Calculated properties

## Hf7Ba2O16 in No. 148
HSE results
calculated minimum direct band gap: 5.94 eV
calculated E_gap with SO coupling: 5.73 eV
crystal density: 9.15 g/cm³
ΔE vs. competing phases: 38 meV/atom

## NaLi2AsO4 in Pmn21
HSE results
calculated minimum direct band gap: 6.30 eV
calculated E_gap with SO coupling: 6.15 eV

## InSn2Br5 in I4/mcm
HSE results
calculated minimum direct band gap: 2.89 eV

## Bi2SeS2 in R-3m
HSE results
calculated minimum direct band gap: 1.35 eV
calculated E_gap with SO coupling: 0.61 eV

## BeCN2 in No. 119
HSE results
calculated minimum direct band gap: 5.53 eV

## IrSnSe in No. 14
HSE results
calculated minimum direct band gap: 1.39 eV
calculated E_gap with SO coupling: 0.93 eV

## Zn3Ca3Te2O12 in No. 230
HSE results
calculated minimum direct band gap: 4.29 eV

## InCdAsS in No. 160
HSE results
calculated minimum direct band gap: 0.86 eV
calculated E_gap with SO coupling: 0.74 eV

## cadmium titanate in No. 33
HSE results
calculated minimum direct band gap: 4.03 eV
crystal density: 6.30 g/cm³
ΔE vs. competing phases: 39 meV/atom
lab value: CdTiO3 (orthorhombic, Pnma): density 6.5 g/cm³ (298 K); CdTiO3 (Pnma): band gap 2.8 eV (powder, diffuse reflectance)

## V3Ca2O8 in No. 12
HSE results
calculated minimum direct band gap: 2.68 eV

## K2GeTe3 in C2/m
HSE results
calculated minimum direct band gap: 1.18 eV
calculated E_gap with SO coupling: 0.91 eV

## TiCd2O4 in No. 55
r²SCAN results
calculated minimum direct band gap: 2.12 eV